DFT results

IrIn6Ge2O8 in Fm-3m / SevenNet-0 (machine-learned potential) / volume: 16.0 Å³ per atom
α-Ga2O3, +2% equibiaxial strain in (0001), other strain components zero / PET-OMat-S (machine-learned potential) / energy relative to the unstrained cell: 12.05 meV/atom / mean in-plane stress, positive in tension: 9.125 GPa
Ga2InC2 in I4/mmm / MACE-MPA-0 (machine-learned potential) / shear modulus (Hill average): 38.08 GPa / Young's modulus (Hill average): 102.9 GPa / elastic constant C11: 220.4 GPa / elastic constant C12: 83.20 GPa / elastic constant C13: 75.96 GPa / elastic constant C33: 148.0 GPa
Cu3Ag3Sn2 in #25, +2% biaxial strain parallel to (001) / PBE / calculated band gap: 0.00 eV
Ba2NbZrO6 in P4/mmm / LDA (remark: doubtful: it includes the strain energy of another functional's geometry) / formation energy: -3.43 eV per atom
Bi4AsO4Br in #12 / r2SCAN / calculated band gap: 0.41 eV
LiPdMnF6 in #102 / r2SCAN / largest spin moment on one atom: 4.460 μB
TiWO5 in #31, [010]–[100] shear strain: +2.25% / r2SCAN / mean distance to the nearest neighbour: 1.808 Å / shortest distance from Ti to its first shell of neighbours: 1.704 Å / longest distance from Ti to its first shell of neighbours: 1.704 Å
RuFe2Pd in #123 / vdW-DF-cx (remark: doubtful) / net magnetic moment: 0.00 μB per atom
ErGa3 in #221, under 5 GPa / AM05+U / calculated band gap: 0.00 eV
GeScSbSe4 in #119, uniaxial [001] strain of +1.2% / PBEsol / mean transverse strain: -0.074 %
SnSiO4 in C2, +2% uniaxial strain along [001] / HSE06@PBE / calculated band gap: 4.79 eV
rhombohedral perovskite LaAlO3, uniaxial [11-20] strain of +1.5% / PBEsol / energy relative to the unstrained cell: 1.808 meV/atom / uniaxial stress, positive in tension: 4.112 GPa
CdHgZnTe3 in #156 / SCAN (remark: doubtful: it includes the strain energy of another functional's geometry) / formation energy: -0.37 eV per atom
YCl, 2D slab, both in-plane lattice constants changed by -1.2% / PBE+SOC / density of states within about 0.2 eV of the Fermi level: 1.452 states/eV per atom
Li2ZrN2 in #164, +3% axial strain along [11-20] at fixed cross-section / HSE06@PBE / calculated band gap: 2.94 eV
TiFeH2 in Cmmm, started as P2/m / PBE (remark: not the ground state) / formation energy: -0.28 eV per atom
Nb2Si3C5 in #156 / MACE-MPA-0 (machine-learned potential) / lowest optical phonon at the zone centre (negative if imaginary): 37.22 cm⁻¹
Ge in #206, under 3 GPa / Tersoff (force field) / volume: 20.2 Å³ per atom [experimental value: Ge (Fd-3m) at ambient pressure: volume = 22.63 Å³/atom (diffraction)]
Sr3Co2O5F2 in #139 / r2SCAN / largest spin moment on one atom: 2.790 μB
KNbO3 in #221, +2.25% biaxial strain parallel to (001) / GW (G0W0 from PBEsol) / calculated smallest direct gap: 3.132 eV
NbWO4 in #119 / r2SCAN / formation energy: -2.32 eV per atom
MnCo2 in #164 / PBEsol / volume: 10.0 Å³ per atom
Ta2GeSi3 in Amm2 / PBE / formation energy: -0.34 eV per atom
BaSrRuHfO6 in #216 / MACE-MPA-0 (machine-learned potential) / bulk modulus: 167 GPa
VCuCl2F in C2/m, at 3 GPa / revTPSS / net magnetic moment: 0.00 μB per atom
Ga2AsSb in #156 / PBEsol (remark: without LO-TO splitting) / highest zone-center phonon frequency: 250 cm⁻¹
CuAuSn8 in C222 / LDA / density of states within about 0.2 eV of the Fermi level: 0.445 states/eV per atom
SrFe2ZrO6 in #123, under 12 GPa / MACE-MPA-0 (machine-learned potential) / volume: 11.0 Å³ per atom
Cu12Sn2SiGe in #42, -3% biaxial strain parallel to (010) / PBE / volume: 13.4 Å³ per atom
9R-BaGeO3 / rigid-ion Morse (force field) / shear modulus (Hill average): 69.27 GPa / Young's modulus (Hill average): 176.8 GPa / energy relative to the P63/mmc structure: -127.7 meV/atom / Poisson's ratio (Hill average): 0.276 / longitudinal speed of sound in a polycrystal: 5.867 km/s / transverse speed of sound in a polycrystal: 3.263 km/s
Ge2As2Te5 in #156, P3m1 ordered phase, 14% dissimilar pairs / vdW-DF (remark: doubtful: it includes the strain energy of another functional's geometry) / formation energy: 0.05 eV per atom